DFT results

Task: estimate the r2SCAN meta-GGA result for a substitutional thallium impurity at the mercury site (TlHg) in AgHg₂GaSe₄ (I4̄2m, tetragonal) (1 out of 8).
Answer: substitutional energy 0.28 eV

Task: estimate the HSE06 hybrid DFT result for the (101) surface of Co2ZnAl3 (P4/mmm) (10.9 Å film) (remark: doubtful).
Answer: work function 4.11 eV

Task: estimate the PET-OMat-S (machine-learned potential) result for Au₉Cu (P2/m, monoclinic) (remark: doubtful).
Answer: G_Hill 13.92 GPa, Young's modulus E in the Hill approximation 40.38 GPa, highest Γ-point phonon frequency of the simulation cell 169.9 cm^-1, Poisson's ratio νH in the Hill approximation 0.451, longitudinal sound speed in the polycrystalline material 2.970 km s⁻¹ and transverse acoustic velocity vT in polycrystalline form 0.892 km s⁻¹

Task: estimate the MS-B86bl result for Be₁₃AsTe₁₂ (P1̄, triclinic) (middle impurity pair) (remark: doubtful: it includes the strain energy of another functional's geometry).
Answer: E_int of the pair (< 0 for attraction) 0.029 eV

Q: What does r2SCAN+rVV10 give for TiVGe (P4/nmm, tetragonal)?
A: The V/N is 14.8 Å3/atom.

Q: What does EAM (force field) give for Co₂NiCu₃ (P3m1, trigonal)?
A: The frequency of the lowest Γ-point optical mode (negative values denote imaginary frequencies) is 56.00 cm^-1.

Task: estimate the r2SCAN+SOC result for MoAlN₂(112̄0) surface (P3m1, trigonal) (4.5 Å thick).
Answer: density of electronic states g(E) within roughly 0.2 eV on either side of the Fermi level 0.260 states/eV per atom

Task: estimate the r2SCAN meta-GGA result for Cu₂HfS₃ (C2/m, monoclinic).
Answer: effective mass of electrons 0.82 m_0

Task: estimate the DFT (PBEsol) result for RhAg₂F₈(1 0 0) surface (C2/m, monoclinic) (9.6 Å thick).
Answer: average nearest-neighbor distance 1.987 angstrom, slab thickness between the outermost nuclei 8.087 angstrom and min. internuclear distance 1.833 angstrom

Q: What does DFT (PBEsol) give for SrScAs(1 0 0) surface (P4/nmm, tetragonal) (10.6 Å thick)?
A: The work function is 3.21 eV.

Task: estimate the r2SCAN meta-GGA result for a substitutional niobium impurity at the molybdenum site (NbMo) in IrMoO₅ (Amm2, orthorhombic) (1 out of 4).
Answer: cell length a 3.753 angstrom, lattice constant b 3.907 angstrom, c 12.44 angstrom, ⟨dNN⟩ (dopant site, 6-fold coordination) 1.981 angstrom and per-atom volume change ΔV/V0 0.743 %

Q: What does r2SCAN meta-GGA give for a substitutional zinc impurity at the platinum site (ZnPt) (site 2 of 3) in Pt₅Al (C2/m, monoclinic) (1 out of 30)?
A: The substitutional energy is -0.91 eV.

Q: What does WC give for a neutral Se-on-Te antisite (site 5 of 6) in Zn7SeTe6 (R3m) (42-atom cell, from the pure elements) (remark: doubtful: it includes the strain energy of another functional's geometry)?
A: The ΔEf is -0.42 eV.

Task: estimate the HSE06 hybrid DFT result for Ga₂Al₃N₅ (Imm2, orthorhombic).
Answer: computed largest gap near EF 4.383 eV and computed energy separation between the highest filled and lowest empty states 4.383 eV
Measurements on Al0.6Ga0.4N (alloy, wurtzite, P63mc) find a band gap of 4.72 eV (film, 295 K, optical transmission).

Q: What does HISS give for Li₂Cu₂TiS₄ (I4̄2m, tetragonal)?
A: The computed smallest direct gap is 3.268 eV and the hole effective mass (harmonic mean over directions) is 0.812 m_0.

Task: estimate the r2SCAN meta-GGA result for FeCo₄(0001) surface (R3̄m, rhombohedral) (4.0 Å thick).
Answer: total magnetic moment per atom 2.17 μB/atom

Q: What does DFT (PBEsol) give for ZrAuCu(1 0 0) surface (I4mm, tetragonal) (3.4 Å thick)?
A: The computed band-gap energy is 0.00 eV.

Task: estimate the r2SCAN meta-GGA result for Ga₃FeN₄ (P4̄3m, cubic) (remark: not the ground state).
Answer: hole effective mass (harmonic mean over directions) 0.456 m_0, largest single-site spin moment (m_max) 3.909 Bohr magnetons and energy relative to the composition-weighted average of GaN and FeN in their F4̄3m forms 49.54 meV/atom

Q: What does rVV10 give for a neutral selenium self-interstitial (Seᵢ) in AlSbSe₄ (C2/m, monoclinic) (36 atoms/cell)?
A: The density of electronic states g(E) within roughly 0.4 eV on either side of the Fermi level is 0.400 states/eV per atom.

Task: estimate the r2SCAN+D3(BJ) result for a substitutional tantalum impurity at the hafnium site (TaHf) (site 2 of 3) in Hf₃S₄Te₂ (P3m1, trigonal) (1 out of 12).
Answer: density of electronic states g(E) within roughly 0.4 eV on either side of the Fermi level 0.266 states/eV per atom

Q: What does r2SCAN meta-GGA give for a neutral Fe vacancy in FePd2Ni5 (I4/mmm) (32-atom cell, from the pure elements)?
A: The ΔEf is 2.43 eV.

Task: estimate the r2SCAN+D4 result for Zn₃SeTe₂(0 1 0) surface (Cc, monoclinic) (18.8 Å thick).
Answer: ionization energy 5.49 eV

Task: estimate the r2SCAN+rVV10 result for Co₃Ni (Pmmn, orthorhombic).
Answer: density of electronic states g(E) within roughly 0.2 eV on either side of the Fermi level 0.585 states/eV per atom, spin polarization near the Fermi level -59.23 % and largest single-site spin moment (m_max) 1.901 Bohr magnetons

Task: estimate the DFT-LDA result for MgZnSi₂O₆(1 1 0) surface (C2/c, monoclinic) (12.9 Å thick).
Answer: electron affinity (EA) 3.81 eV

Q: What does r2SCAN+D3(BJ) give for a sheet of Al₂Se₅ (C2/m, monoclinic) (2 ML)?
A: The ionization energy is 5.58 eV.

Task: estimate the DFT (PBEsol) result for FrK₂H₃(112̄0) surface (P3̄m1, trigonal) (6.2 Å thick).
Answer: ionization energy 3.14 eV

Task: estimate the r2SCAN meta-GGA result for In₆GaSb₇ (P1, triclinic).
Answer: computed energy separation between the highest filled and lowest empty states 0.110 eV

Task: estimate the r2SCAN+D4 result for a neutral vacancy on the indium sublattice (VIn) (site 1 of 4) in In₂GaP₂As (Pm, monoclinic) (24 atoms/cell) (remark: doubtful: the moment doesn't fit the electron count, so bands are partly filled on this k-mesh).
Answer: total magnetization of the cell 0.852 Bohr magnetons and largest single-site spin moment (m_max) 0.415 Bohr magnetons

Q: What does HSE06 hybrid DFT give for neutral hydrogen at an interstitial site (Hᵢ) in Ti₆TaAlC₄ (P6̄m2, hexagonal) (48-atom supercell, referenced to the pure elements) (remark: doubtful: it includes the strain energy of another functional's geometry)?
A: The ΔEf is -0.89 eV.

Q: What does r2SCAN+D3(BJ)-ATM give for Ba₂SrAg(112̄0) surface (R3m, rhombohedral) (9.0 Å thick)?
A: The work function is 2.42 eV.

Q: What does r2SCAN meta-GGA give for Ti₃Co₃RuAl (C222₁, orthorhombic)?
A: The density ρ is 7.044 g/cm^3, the average nearest-neighbor distance is 2.539 angstrom, the cell length a is 5.948 angstrom, the lattice constant b is 11.95 angstrom, the c is 5.951 angstrom and the average distance between Ru and its 8 nearest neighbours is 2.590 angstrom.

Task: estimate the HSEsol result for Sc₂TaNbGe₂(0 0 1) surface (P4̄m2, tetragonal) (14.7 Å thick).
Answer: work function 2.59 eV